[rev-vdW-DF2] paraelectric SbSI in #62 (remark: doubtful): hole mass (harmonic mean over directions) = 0.542 m_e
[vdW-DF-cx] ordered MoS1.5Se0.5, two-dimensional structure, +2% biaxial strain in its plane: hole mass (harmonic mean over directions) = 2.708 m_e, energy relative to the unstrained cell = 11.06 meV/atom, mean in-plane stress, positive in tension = 3.066 N/m
[DFT (PBE)] ordered AlP0.25As0.5Sb0.25 in #39 (remark: doubtful): hole mass (harmonic mean over directions) = 0.247 m_e
[TPSS] NaI in #225, +0.5% biaxial strain in the (111) plane: hole mass (harmonic mean over directions) = 0.823 m_e, energy relative to the unstrained cell = 0.039 meV/atom, mean in-plane stress, positive in tension = 0.135 GPa
[DFT (PBE)] Pb2ZrSnO6 in Pmm2, +1.5% uniaxial strain along [100] (remark: doubtful): hole mass (harmonic mean over directions) = 1.733 m_e
[DFT (PBE)] cubic CsPbBr3 in #221, -2.4% uniaxial strain along [110]: hole mass (harmonic mean over directions) = 0.178 m_e, energy relative to the unstrained cell = 1.149 meV/atom, uniaxial stress, positive in tension = -0.352 GPa [lab value: unstrained CsPbBr3 (Pnma): hole mass = 0.24 m_e (single crystal, angle-resolved photoelectron spectroscopy)]
[optB88-vdW] ZrCl4 in #13, -3% uniaxial strain along [100] (remark: doubtful): hole mass (harmonic mean over directions) = 1.536 m_e
[DFT (PBEsol)] KCaHfNbO6 in #216 (remark: doubtful): hole mass (harmonic mean over directions) = 1.370 m_e
[DFT (PBE)] LiKBr2 in P4/mmm: hole mass (harmonic mean over directions) = 2.463 m_e
[LAK] GaAlBN3 in P3m1: hole mass (harmonic mean over directions) = 0.692 m_e
[DFT (PBEsol)] ordered CsBaCl1.5Br1.5 in #25, on the lattice of Cs2Pb2Cl3Br3 (remark: doubtful): hole mass (harmonic mean over directions) = 0.986 m_e
[DFT (PBE)] Al2BN3 in #156, at 4 GPa: hole mass (harmonic mean over directions) = 0.845 m_e
[DFT (PBE)] Sb2SeTe2, sheet: hole mass (harmonic mean over directions) = 0.403 m_e
[DFT-LDA] Na6Cl5Br in #65: hole mass (harmonic mean over directions) = 1.252 m_e
[r2SCAN meta-GGA] ordered Li0.5K0.5TaO3 in #146: hole mass (harmonic mean over directions) = 1.645 m_e
[DFT (PBE)] YAlN2 in #12 (remark: doubtful): hole mass (harmonic mean over directions) = 1.059 m_e
[DFT (PBE)] LiGaSSe in I212121: hole mass (harmonic mean over directions) = 0.515 m_e, shear modulus (Hill average) = 19.68 GPa, Young's modulus (Hill average) = 50.78 GPa, Poisson's ratio (Hill average) = 0.290, longitudinal speed of sound in a polycrystal = 4.377 km/s
[DFT (PBE)] Ge6SiO8 in P63mc (remark: doubtful): hole mass (harmonic mean over directions) = 3.931 m_e
[r2SCAN meta-GGA] Mg4ZrSnO8 in P2/m, +4.5% biaxial strain in the (001) plane (remark: doubtful): hole mass (harmonic mean over directions) = 1.524 m_e
[DFT (PBEsol)] YScGaN3 in #156: hole mass (harmonic mean over directions) = 0.615 m_e, shear modulus (Hill average) = 79.99 GPa, Young's modulus (Hill average) = 211.1 GPa, elastic constant C11 = 347.1 GPa, elastic constant C12 = 140.1 GPa
[mBJ] YGaAlN3 in #8, +1.5% uniaxial strain along [100]: hole mass (harmonic mean over directions) = 1.380 m_e
[DFT (PBEsol)] Hf2N2O in #139 (remark: doubtful): hole mass (harmonic mean over directions) = 0.586 m_e
[rSCAN] Mo2SSe2Te in P3m1, +0.75% biaxial strain in the (0001) plane: hole mass (harmonic mean over directions) = 0.889 m_e
[DFT (PBEsol)] MgGeO3 ilmenite, at 2.5 GPa: hole mass (harmonic mean over directions) = 1.960 m_e